Calculated properties

DFT (r2SCAN) gives Hf3GeO8 [P2/c, no. 13] a volume of 10.7 Å³/atom.

r²SCAN+rVV10 predicts that Pb2P2Se6 [R-3] has a density of 5.68 g/cm³, an energy above competing phases of 44 meV/atom and a cohesive energy of 3.32 eV/atom. When Pb2P2Se6 (monoclinic, P21/c) is measured, the density is 6.13 g/cm³ (X-ray).

DFT (r2SCAN) predicts that RbGeBr3 [R3m, no. 160] has an electronic permittivity of 5.54.

DFT (r2SCAN) predicts that Hg4ScF5 [Cmmm, no. 65] has a computed Kane energy of the transition across the least direct gap of 2.49 eV.

a learned potential gives CaNi2P2 [I4/mmm, no. 139] (pair: Ni P) a cost of the cheapest exchange of two atoms by a learned potential of 3.11 eV and a height of the lowest other order in a small cell by a learned potential of 270 meV per atom.

r²SCAN+rVV10 gives Pb2NbS2 [R3m, no. 160] an exfoliation energy of 53.2 meV/Å².

DFT (r2SCAN) predicts that Ba2CuSe [P3m1, no. 156] has a net magnetic moment of 0.00 μB/atom.

r²SCAN, averaged at 300 K predicts that AgAlS2 [P3m1] has a mean hole mass of 0.93 mₑ.

HSE06 with spin-orbit coupling predicts that hexagonal MoTe2 has a computed band gap of 1.06 eV. In the lab, MoTe2 (P63/mmc) shows a band gap of 1.0 eV (indirect, bulk).

DFT (r2SCAN) gives S-MgCuAl2 a formation energy of -0.19 eV/atom. Experimentally, it has a formation enthalpy of -63.22 kJ/mol.

rev-vdW-DF2 gives ZrSn2F8 [C2] a density of 4.29 g/cm³ and an energy above competing phases of 15 meV/atom.

DFT (r2SCAN) gives Li2GeF6 [P321] a volume of 10.3 Å³/atom. As measured, it has a volume of 10.48 Å³/atom (diffraction).

DD-r²SCANH with spin-orbit coupling predicts that BaSrS2 [R-3m] has an excess of the least direct gap over the band gap by DD-r2SCANH of 0.32 eV.

DFT (r2SCAN) predicts that Sc4Os7Ge6 [Im-3m] has a volume of 15.8 Å³/atom.

DD-r²SCANH with spin-orbit coupling gives CaLa2SnO6 [R-3] an excess of the least direct gap over the band gap by DD-r2SCANH of 0.33 eV.

r²SCAN with independent particles and r²SCAN's gap, where absorption reaches 1 per μm gives CsIn3 [I-4m2] (remark: by direct transitions alone, 0.18 eV above the indirect gap) a photon energy at which absorption reaches 1 per μm of 0.33 eV.